Calculated properties

Q: What does sX-LDA give for orthorhombic As1 Hg1 Sb1 Sr2 in Cmc2₁?
A: The calculated minimum direct band gap is 0.239 eV.

Task: estimate the BEEF-vdW result for a (110) slab of monoclinic Nb8 Ta1 Ti2 in C2/m (8.6-Å-thick slab).
Answer: average DOS within approximately ±0.2 eV of the Fermi level 1.476 states/eV per atom

Task: estimate the HSE12s result for IrNi3CuAl5 in P4mm.
Answer: average DOS within approximately ±0.4 eV of the Fermi level 0.237 states/eV per atom

Q: What does DFT-r2SCAN give for a (101̄0) slab of trigonal Co1 Fe2 Ni3 in P3̄m1 (4.3-Å-thick slab) (remark: doubtful: it includes the strain energy of another functional's geometry)?
A: The surface formation energy is 2.40 J/m^2.

Q: What does DFT-r2SCAN give for V substituting for Si in YSi2 in P6/mmm (1 in 24)?
A: The average DOS within approximately ±0.4 eV of the Fermi level is 0.467 states/eV per atom, the DOS spin polarization near EF is -1.36 %, the total spin moment per cell is 2.634 μ_B and the largest local spin magnetic moment μ_spin is 2.151 μ_B.

Task: estimate the r2SCAN+D3(BJ)+SOC result for a (110) slab of tetragonal Ag1 Hf2 Nb1 in P4/mmm (7.1-Å-thick slab).
Answer: calculated E_gap 0.00 eV

Task: estimate the DFT-PBEsol result for Ag12Al5Ga in P-62m.
Answer: average DOS within approximately ±0.4 eV of the Fermi level 0.270 states/eV per atom and ΔE_mix vs. P6̄2m Ag₂Al and P6̄2m Ag₂Ga 0.915 meV per atom

Task: estimate the DFT-r2SCAN result for the (110) surface of VAgAl2 in P4/mmm (7.8 Å film).
Answer: E_vac − EF 4.42 eV

Task: estimate the BEEF-vdW result for rhombohedral Ir2 Ta3 Zr3 in R32.
Answer: cell volume per atom 18.5 Å³/atom

Task: estimate the DFT-r2SCAN result for a neutral Zn antisite on the Ga site (5-fold site) in orthorhombic Ga3 Ge1 Sr2 Zn4 in C222 (30-site supercell).
Answer: average DOS within approximately ±0.4 eV of the Fermi level 0.356 states/eV per atom

Q: What does GFN1-xTB (tight binding) give for orthorhombic Ag1 Au1 Br4 Cu4 I4 in Imm2?
A: The cell volume per atom is 31.4 Å³/atom.

Task: estimate the DFT-PBEsol result for a (010) slab of orthorhombic Fe4 Ni5 in Immm (13.2-Å-thick slab) (remark: doubtful: a label or description may not fit the structure that was computed).
Answer: surface formation energy 2.86 J/m^2

Q: What does DFT-PBEsol give for a Sn-for-Ga substitution in tetragonal Ca1 Ga1 Zn3 in I4mm (1 out of 5)?
A: The substitution energy is 0.01 eV.

Q: What does PET-OMat-S (machine-learned potential) give for cubic Ag2 Dy1 In1 in Fm3̄m?
A: The cell volume per atom is 21.3 Å³/atom.
As measured, it has a volume of 20.27 Å³/atom (diffraction).

Task: estimate the r2SCAN+rVV10 result for triclinic P1 S4 Sr1 in P1̄.
Answer: hole effective mass (harmonic mean over directions) 0.807 m_e

Q: What does rMGGAC give for gupeiite (triiron silicide)?
A: The average DOS within approximately ±0.4 eV of the Fermi level is 0.712 states/eV per atom, the DOS spin polarization near EF is -45.95 % and the largest local spin magnetic moment μ_spin is 2.622 μ_B.
In the lab, Fe3Si (Fm-3m) shows an ordered moment of 1.35 μB (DO3 ordered, for Fe, polarized neutron diffraction).